DFT results

crystal  symmetry  case  theory  remark  result  measured
wurtzite beryllium selenide (11-20) surface  P6<sub>3</sub>mc  -  r²SCAN+rVV10  -  specific surface energy 0.65 J/m²  -
Ba<sub>2</sub>Sb<sub>4</sub>Si  I-42d  temperature: 300, bands: hse06, carriers: holes, doping: 19  strained cells' stresses (r²SCAN)  -  longitudinal modulus used as AMSET input 56 GPa  -
AlCoFeTi  F-43m  -  hybrid DFT (HSE06)  -  calculated min. direct gap 1.45 eV  -
ordered Hf<sub>0.875</sub>Zr<sub>0.125</sub>O<sub>2</sub>  P1  -  hybrid DFT (HSE06)  -  calculated VBM–CBM gap 5.91 eV  -
Cs4CoTiO6  Amm2  start: r²SCAN  G₀W₀@r²SCAN  -  G₀W₀(r²SCAN) bandgap 3.16 eV; minimum spin-conserving direct band gap (r2SCAN+G0W0) 3.16 eV; CBM exchange splitting ΔE<sub>ex</sub> (G₀W₀/r²SCAN) 0.00 eV; valence band edge spin splitting (G0W0 on r2SCAN) 0.00 eV  -
AgAlHgMgO<sub>4</sub>  P2/m  -  r²SCAN+rVV10  -  mean atomic volume 11.7 Å^3/atom  -
FeAlV2O8  P-1  -  HSE06, on the structure from r²SCAN+U  -  electronic contribution to the dielectric constant 4.92  -
CaCo3Ti4O12  Im-3  -  r²SCAN+U  -  density 4.82 g cm⁻³; E<sub>compound</sub> − E<sub>competing</sub> phases 34 meV/atom  -
BaNbO<sub>3</sub>  P23  -  DFT (r2SCAN)  the magnetic order is undecided  site magnetic moment (max.) 0.13 μ_B; volume magnetization μ<sub>0M</sub> 0.03 T; spin polarization ratio at the Fermi energy (absolute value) 100 %  -
Br<sub>6</sub>InNb  P312  -  r²SCAN+rVV10  -  shear modulus 7 GPa; E 17 GPa  -
Al<sub>3</sub>As<sub>2</sub>CuTe<sub>2</sub>  P-4m2  -  hybrid DFT (HSE06)  -  calculated VBM–CBM gap 1.58 eV  -
RhO<sub>2</sub> (rhodium dioxide)  I4/m  -  DFT-PBEsol  -  ΔE<sub>f</sub> -0.80 eV atom⁻¹  RhO2 (P42/mnm): formation enthalpy -244.9 kJ/mol (powder, 298.15 K, solid-state EMF cell)
As<sub>4</sub>Ge<sub>5</sub>P<sub>25</sub>  P1  -  r²SCAN+rVV10  -  mean atomic volume 18.1 Å^3/atom  -
NdPrTe<sub>2</sub>  R-3m  -  r²SCAN+rVV10, from the optical spectrum  -  Drude plasma frequency 5.70 eV  -
CdCu<sub>2</sub>Se<sub>3</sub>SiTe  Cm  -  r²SCAN+rVV10 with independent particles and HSE06's gap, where absorption reaches 1 per μm  -  optical absorption edge taken at α = 1 μm⁻¹ 1.48 eV  -
InSe<sub>3</sub>Si  R-3  -  r²SCAN+rVV10  -  shear modulus 19 GPa; E 47 GPa  -